Computed values

We ran vdW-DF2 on v_Te[0] (next to 3 Cr and 1 In) in InCr3VTe8 (R3m) (26-atom host supercell) and found that its density of states within about 0.4 eV of the Fermi level is 0.451 states/eV per atom, its spin polarisation near the Fermi level is 75.74 %, its net spin moment of the cell is 19.99 μB and its largest spin moment on one atom is 3.058 μB.
When H_i[0] in Ba2SrAg (R3m) (28-atom host supercell) is calculated with r²SCAN+SOC, the density of states within about 0.4 eV of the Fermi level is 1.101 states/eV per atom.
When V_Ta[0] in TaNi9Si2 (P4/mmm) (48-atom host supercell) is calculated with GGA-PBEsol, the density of states within about 0.4 eV of the Fermi level is 0.690 states/eV per atom.
We ran HSE on L21 TiCo2Al (remark: doubtful) and found that its density of states within about 0.4 eV of the Fermi level is 0.244 states/eV per atom, its spin polarisation near the Fermi level is 69.86 % and its largest spin moment on one atom is 1.087 μB. Experimentally, it has an ordered moment of 0.35 μB (for Co).
When V_S[0] in Cu3AsS4 (P-43m) (32-atom host supercell) is calculated with GGA-PBEsol, the density of states within about 0.4 eV of the Fermi level is 0.363 states/eV per atom.
When Ta_Nb in Nb2O3 (C2/c) (25% Ta substitution) is calculated with HSE, the density of states within about 0.4 eV of the Fermi level is 0.143 states/eV per atom.
When Mo12IrNiAl2 (Pmm2) is calculated with GGA-PBEsol (remark: doubtful: the average over energy may be far from the value at the Fermi level itself, and can even change the other way), the density of states within about 0.4 eV of the Fermi level is 0.799 states/eV per atom.
When I_Se (site 1 of 4) in TaMoS2Se2 (P3m1) (1 out of 12) is calculated with vdW-DF-cx, the density of states within about 0.4 eV of the Fermi level is 0.429 states/eV per atom.
We ran LDA (VWN) on Sc2Zr6SO (Fm-3m) and found that its density of states within about 0.4 eV of the Fermi level is 0.855 states/eV per atom.
We ran WC on VMnGaC (P-3m1) and found that its density of states within about 0.4 eV of the Fermi level is 0.522 states/eV per atom, its spin polarisation near the Fermi level is -17.11 % and its largest spin moment on one atom is 2.264 μB.
When Pd_P[0] (4-fold site) in Ca2Pd7GaP3 (I-4m2) (26-atom host supercell) is calculated with WC, the density of states within about 0.4 eV of the Fermi level is 0.429 states/eV per atom.
When Ag substituting for Cu in ScCu4In (F-43m) (1 in 16) is calculated with optPBE-vdW, the density of states within about 0.4 eV of the Fermi level is 0.247 states/eV per atom.
We ran GGA-PBEsol on Ti8C5O3 (R-3m) and found that its density of states within about 0.4 eV of the Fermi level is 0.349 states/eV per atom.
When Mo3SnS7Te (P3m1) is calculated with HSE, the density of states within about 0.4 eV of the Fermi level is 0.055 states/eV per atom.
When Au_Bi[0] in Mg6AuBi2 (P-62m) (27-atom host supercell) is calculated with SCAN, the density of states within about 0.4 eV of the Fermi level is 0.314 states/eV per atom.
We ran r²SCAN+D3(BJ)-ATM on Sc2Rh5CuB2 (P4/mbm) and found that its density of states within about 0.4 eV of the Fermi level is 0.465 states/eV per atom.
We ran GGA-PBEsol on Sc3C (Immm) (remark: doubtful: it relaxed to a cell whose proportions differ from the given one's by over 8%) and found that its density of states within about 0.4 eV of the Fermi level is 1.130 states/eV per atom, its shear modulus (Hill average) is 50.99 GPa, its Young's modulus (Hill average) is 125.2 GPa, its Poisson's ratio (Hill average) is 0.228, its longitudinal speed of sound in a polycrystal is 6.693 km/s and its transverse speed of sound in a polycrystal is 3.974 km/s.
When Ti6Ge2Si (P31m) is calculated with GGA-PBEsol, the density of states within about 0.4 eV of the Fermi level is 0.707 states/eV per atom.
We ran HSE on H_i[0] in CaCu2Al (R-3m) (32-atom host supercell) and found that its density of states within about 0.4 eV of the Fermi level is 0.343 states/eV per atom.
We ran r²SCAN on Cu_Rh (site 2 of 2) in La8Rh5Ag (I-4) (1 out of 10) and found that its density of states within about 0.4 eV of the Fermi level is 0.710 states/eV per atom.
We ran BEEF-vdW on Ag2CuSnTe4 (I-42m) and found that its density of states within about 0.4 eV of the Fermi level is 0.461 states/eV per atom.
When As_P in Ag2PO4 (Fddd) (1 out of 6) is calculated with LDA, the density of states within about 0.4 eV of the Fermi level is 0.380 states/eV per atom.
We ran GGA-PBEsol on Fe_Mn (site 2 of 2) in Mn6GaGe (P-6m2) (1 out of 18) (remark: doubtful: the cells may be in different spin or electronic states, so their differences needn't come from the stated change) and found that its density of states within about 0.4 eV of the Fermi level is 1.134 states/eV per atom, its spin polarisation near the Fermi level is 26.64 %, its net spin moment of the cell is 20.36 μB and its largest spin moment on one atom is 2.102 μB.
When Ba2ScPd4Sn3 (P-4m2) is calculated with HSEsol, the density of states within about 0.4 eV of the Fermi level is 0.498 states/eV per atom.